Simulation summary

Task: estimate the DFT (PBE) result for HgIn2Te4 (I-4).
Answer: atomic volume 37.6 A^3/atom
Experimentally, it has a volume of 33.81 Å³/atom (diffraction).

Task: estimate the HSEsol result for Sr2RuSnO6 (I4/m) (at 2.5 GPa).
Answer: net magnetization 0.20 μB/atom

Q: What does rev-vdW-DF2 give for Ag₂H₆SeSO₁₀ (P1, no. 1)?
A: The CBM effective mass is 0.59 m₀.

Task: estimate the optB88-vdW result for ordered HfS$_{0.5}$Se$_{1.5}$ (P3m1, trigonal).
Answer: directionally averaged hole effective mass (harmonic mean) 0.267 m₀